Simulation summary

Compound; Symmetry; System; Method; Remark; Result; experiment
D022 TaNi3; -; biaxial ε∥ = -1.2%, (001) plane; DFT (PBEsol); -; volume 11.8 Å³/atom; unstrained TaNi3 (I4/mmm): volume 12.26 Å³/atom (diffraction)
BaGeAs2O8; C2/m; -; r2SCAN meta-GGA; -; static dielectric constant 10.0; -
Cu1 In4 Ni1; P4/mmm; -; LAK; -; density of states within about 0.2 eV of the Fermi level 0.365 states/eV per atom; -
As2 Bi1 Ca3 H3 Zn3; R3; in the unit cell of Ca3Zn3BiSb2H3; r2SCAN meta-GGA; doubtful; "mean electronic relative permittivity 10.54; long-wavelength refractive index (mean over directions) 3.247"; -